First-principles data

TiMo3N4 [P2/m], +1.6% biaxial strain in the (001) plane
functional: r2SCAN meta-GGA
lattice constant a: 5.012 Å
lattice constant b: 2.903 Å
lattice constant c: 5.577 Å
density: 8.017 g/cm³
mean distance to the nearest neighbour: 2.163 Å
shortest distance from Mo to its first shell of neighbours: 2.166 Å

AgLiS [Cmcm]
functional: PET-OMAD-S (machine-learned potential)
volume: 17.8 Å³ per atom

Zn<sub>3</sub>P<sub>2</sub> (zinc phosphide) [No. 206], (001)-plane biaxial strain: +3%, cell clamped out of plane
functional: DFT (PBE)
mean distance to the nearest neighbour: 2.409 Å
shortest distance from Zn to its first shell of neighbours: 2.390 Å
longest distance from Zn to its first shell of neighbours: 2.845 Å

zinc blende SnGe, under biaxial strain of +1.5% in the (001) plane
functional: DFT (PBEsol)
density: 5.487 g/cm³
mean distance to the nearest neighbour: 2.660 Å
shortest distance from Sn to its first shell of neighbours: 2.660 Å
longest distance from Sn to its first shell of neighbours: 2.660 Å
strain normal to the (001) plane: -1.396 %

Na<sub>2</sub>TeO<sub>3</sub> (disodium tellurite) [No. 28]
functional: rev-vdW-DF2
density: 3.850 g/cm³
mean distance to the nearest neighbour: 2.042 Å
lattice constant a: 10.62 Å
lattice constant b: 4.841 Å
lattice constant c: 3.718 Å
mean distance from the Na site to its 6 nearest neighbours: 2.559 Å

Al3P2As [P3m1], +0.75% uniaxial strain along [0001]
functional: DFT-LDA
energy relative to the unstrained cell: 0.536 meV/atom
uniaxial stress, positive in tension: 1.104 GPa

WMoS<sub>2</sub>Se<sub>2</sub> [No. 187], under biaxial strain of +1.5% in the (0001) plane
functional: PBE+D3(BJ)
volume: 19.0 Å³ per atom

AgCuN [No. 194], initialized in the P63/mmc phase
functional: rSCAN
remark: doubtful: it includes the strain energy of another functional's geometry
formation energy: 0.74 eV per atom

Ge<sub>6</sub>SeTe<sub>5</sub> [No. 8], under biaxial strain of +1% in the (001) plane
functional: DFT (PBEsol)
computed smallest direct gap: 0.496 eV

Ni4SiO7 [P63]
functional: PBE+U
volume: 10.2 Å³ per atom

SnPb2CGe2 [I-4m2]
functional: RPBE
density of states within about 0.2 eV of the Fermi level: 0.336 states/eV per atom

Mg<sub>4</sub>ZrSnO<sub>8</sub> [No. 10]
functional: DFT (PBEsol)
density: 4.577 g/cm³
mean distance to the nearest neighbour: 2.036 Å
lattice constant a: 5.161 Å
lattice constant b: 3.092 Å
lattice constant c: 9.893 Å
β of the conventional cell: 90.50 °

Hf<sub>4</sub>ZrW<sub>3</sub>C<sub>8</sub> [No. 8], under biaxial strain of -2.4% in the (001) plane
functional: DFT (PBEsol)
remark: doubtful
energy relative to the unstrained cell: 26.54 meV/atom

Zr<sub>2</sub>As<sub>3</sub>NS<sub>12</sub> [No. 6]
functional: PET-MAD-S 1.6 (machine-learned potential)
formation energy: -0.46 eV per atom

B<sub>3</sub>AlP<sub>3</sub>As [No. 156]
functional: GFN1-xTB (tight binding)
shear modulus (Hill average): 79.00 GPa
Young's modulus (Hill average): 194.7 GPa
elastic constant C11: 236.6 GPa
elastic constant C12: 56.12 GPa
elastic constant C13: 49.48 GPa
elastic constant C33: 313.1 GPa

GaAlPSb [No. 160], under biaxial strain of -1.5% in the (10-10) plane
functional: DFT (PBEsol)
remark: without LO-TO splitting
highest zone-center phonon: 391 cm⁻¹

CdSiN<sub>2</sub> [No. 160], at the lattice parameters of ZnSiN<sub>2</sub>
functional: DFT (PBE)
remark: without LO-TO splitting
highest zone-center phonon: 1197 cm⁻¹

Ru<sub>2</sub>CoSn [No. 221]
functional: SevenNet-l3i5 (machine-learned potential)
shear modulus (Hill average): 29.68 GPa
Young's modulus (Hill average): 84.98 GPa
highest zone-centre vibration of the computed cell: 216.6 cm⁻¹
energy relative to the Fm-3m order: 28.47 meV/atom
Poisson's ratio (Hill average): 0.431
longitudinal speed of sound in a polycrystal: 4.777 km/s

CaMg<sub>14</sub>Nb [No. 187], (0001)-plane biaxial strain: +1.6%, cell clamped out of plane
functional: DFT (PBE)
computed band gap: 0.00 eV

WMoN<sub>2</sub> [No. 164]
functional: rSCAN
density of states within about 0.2 eV of the Fermi level: 0.420 states/eV per atom
mean Fermi velocity: 7.622 10⁵ m/s

Cr2VWMn4 [R-3m]
functional: r2SCAN meta-GGA
density of states within about 0.2 eV of the Fermi level: 1.136 states/eV per atom

pyrochlore Y2Hf2O7 [Fd-3m]
functional: DFT-LDA
volume: 12.5 Å³ per atom

Rh [P63/mmc]
functional: r2SCAN meta-GGA
remark: doubtful
mean Fermi velocity: 4.324 10⁵ m/s

SiO<sub>2</sub> (silicon dioxide) [No. 180], under biaxial strain of +1.6% in the (11-20) plane
functional: RPBE
computed smallest direct gap: 5.813 eV
experimental value: unstrained SiO2 (P42/mnm): optical gap 8.75 eV (single crystal, 290 K, optical absorption threshold)

InS (indium monosulfide), ultrathin sheet, at the lattice parameters of InSe
functional: HSE06 hybrid DFT
electron affinity: 4.79 eV

Ba<sub>2</sub>SrSi<sub>6</sub>N<sub>2</sub>O<sub>12</sub> [No. 143], at a pressure of 6 GPa
functional: r2SCAN meta-GGA
change in volume: -6.621 %

KInBr<sub>2</sub> [No. 164]
functional: r2SCAN meta-GGA
volume: 36.5 Å³ per atom

ZrNbCN [P4/mmm], P4/mmm order with 33% unlike pairs
functional: DFT (PBE)
density: 7.400 g/cm³
mean distance to the nearest neighbour: 2.243 Å
lattice constant a: 3.221 Å
lattice constant c: 18.18 Å

ScGa<sub>2</sub>AlO<sub>6</sub> [No. 146], under biaxial strain of +1.5% in the (0001) plane
functional: HSEsol
computed band gap: 5.04 eV

GeSi<sub>6</sub>C<sub>7</sub> [No. 160]
functional: rev-vdW-DF2
volume: 11.2 Å³ per atom

MgCoO<sub>2</sub> [No. 166], at a pressure of 4 GPa
functional: DFT (PBEsol)
change in volume: -2.055 %

Ca<sub>11</sub>Zn<sub>4</sub>Fe<sub>2</sub>As<sub>12</sub> [No. 12]
functional: DFT (PBE)
volume: 23.1 Å³ per atom